Simulation summary

Compound  Space group  Case  Functional  Result  expt.
CuSn2  Cmmm  -  rev-vdW-DF2  DOS near EF (about ±0.2 eV) 0.440 states/eV per atom  -
AlInGa4N6  Cm  -  PBE  effective mass of electrons 0.16 m₀  -
BiGaO3  I4/mcm  on the lattice of BiAlO3  LDA  theoretical minimum direct band gap 1.581 eV  -
AlIn3PAs3  Pm  at 1.5 GPa  PBE  lattice parameter along the a axis 5.939 Å; unit-cell parameter b 4.211 Å; c-axis lattice parameter 8.416 Å; calculated density 4.948 g cm⁻³; mean nearest-neighbour (NN) spacing 2.515 Å; shortest P–neighbor distance in the first coordination shell 2.378 Å  -
Ba2Fe2OS2F2  I4/mmm  -  PBEsol  cell volume per atom 17.3 Å^3/atom  volume = 18.03 Å³/atom (diffraction)
cubic perovskite BaTiO3  -  -  GW (G₀W₀@PBEsol)  theoretical VBM–CBM gap 3.21 eV  band gap = 3.41 eV (thermal gap from high-temperature equilibrium conductivity (above 600 C), conductivity minimum vs PO2)
MoCoAl10  R-3  -  PBE  cell volume per atom 15.1 Å^3/atom  -
FeCo3B4  Pm  -  PBE  net spin moment 0.12 μB per atom  -